Computed values

Co₂Ru₃Ni (Amm2), biaxial ε∥ = +1.5%, (100) plane | PBEsol+DMFT | computed band gap 0.0 eV
CaTi2O4 (Cmcm) | DFT (PBEsol) | volume 11 Å³ per atom [observed: volume = 10.87 Å³/atom (diffraction)]